Simulation summary

Experiment gives Mn3B4 (Immm) at ambient pressure a volume of 8.24 Å³/atom (diffraction).
Task: estimate the PBEsol result for Mn3B4 (space group Immm) (at 16 GPa).
Answer: cell volume per atom 7.3 Å^3/atom

Q: What does PBEsol give for BaPb2S4Sr (space group P2/m)?
A: The Hill shear modulus is 29.13 GPa, the Hill-averaged Young's modulus is 74.19 GPa, the Poisson's ratio νH in the Hill approximation is 0.274, the vL (polycrystal) is 4.019 km/s and the transverse wave speed cT in a polycrystalline solid is 2.244 km/s.

Q: What does TM give for Ag2AuIn6Ni3Pd3 (space group R3)?
A: The calculated Eg is 0.00 eV.

Task: estimate the MACE-MPA-0 (machine-learned potential) result for Co3Hf2Zr (space group P4/mmm).
Answer: elastic constant C44 38.92 GPa, Poisson's ratio νH in the Hill approximation 0.360, vL (polycrystal) 4.196 km/s, transverse wave speed cT in a polycrystalline solid 1.963 km/s and Debye temperature from elastic constants 262.1 K